Computed values

With DFT (PBE), we obtain for willemite-II trisilicon tetranitride (-3% [001] uniaxial strain) a cell volume per atom of 9.7 A^3/atom. Experimentally, unstrained Si3N4 (P63/m) has a volume of 10.39 Å³/atom (200 K, diffraction).
With DFT (PBE), we obtain for Pb6SSe4Te (space group P-6m2) a cell volume per atom of 37.3 A^3/atom.